DFT results

compound	symmetry	functional	volume [Å³/atom]	experimental value
MnPd2Te	Fm-3m	r²SCAN	17.4	-
NbO2F	P4/mmm	r²SCAN	15.2	-
Cu3PS4	Pmn21	HSE06	17.6	volume = 17.52 Å³/atom (diffraction)
Sc2SeS2	C2/m	HSE06	22.2	-